{"compound": "AgSb2F12", "space_group": "P-1", "system": "-1.6% biaxial strain in the (001) plane", "method": "r2SCAN+D3(BJ)", "atomic volume [A^3/atom]": 13.8, "experiment": "unstrained AgSb2F12 (P-1): volume 14.65 Å³/atom (diffraction)"}